PBEsol gives Cs<sub>2</sub>PNO<sub>6</sub> [No. 6] (-2% biaxial strain in the (100) plane) a volume of 22 Å³ per atom.
r2SCAN predicts that HfZr2TiN4 [Pmm2] (-1.5% biaxial strain in the (001) plane) has a volume of 11 Å³ per atom.
MACE-MPA-0+D3(BJ) (machine-learned potential) gives Ba<sub>2</sub>YGaS<sub>5</sub> (barium yttrium gallium sulfide) [No. 36] (-0.5% biaxial strain in the (010) plane) a volume of 26 Å³ per atom.
non-SCC DFTB (tight binding) gives α-cristobalite silicon dioxide [No. 92] (+1% biaxial strain in the (110) plane) a volume of 14 Å³ per atom. In the lab, unstrained SiO2 (P41212) shows a volume of 14.40 Å³/atom (338 K, diffraction).
LDA predicts that B<sub>2</sub>NP [No. 187] has a volume of 12 Å³ per atom.
GFN1-xTB (tight binding) gives In<sub>3</sub>P<sub>2</sub>As [No. 44] a volume of 27 Å³ per atom.
r2SCAN predicts that Pb2Si [Imm2] (-1.5% uniaxial strain along [100]) has a volume of 33 Å³ per atom.
r2SCAN gives InAlAsSb [R3m] a volume of 29 Å³ per atom.
MACE-MPA-0 (machine-learned potential) gives cubic double perovskite barium magnesium tungstate (-1.5% uniaxial strain along [001]) a volume of 14 Å³ per atom. Experimentally, unstrained Ba2MgWO6 (Fm-3m) has a volume of 13.35 Å³/atom (diffraction).
PBEsol gives SnSi<sub>2</sub>O<sub>6</sub> [No. 5] (-2.4% biaxial strain in the (001) plane) a volume of 14 Å³ per atom.
MACE-MPA-0 (machine-learned potential) predicts that NbMo<sub>3</sub>C<sub>2</sub>N<sub>2</sub> [No. 156] (-0.8% uniaxial strain along [11-20]) has a volume of 10 Å³ per atom.
EAM (force field) predicts that intermetallic AuCuPd [No. 10] (remark: doubtful: it relaxed to a cell whose proportions differ from the given one's by over 8%) has a volume of 15 Å³ per atom.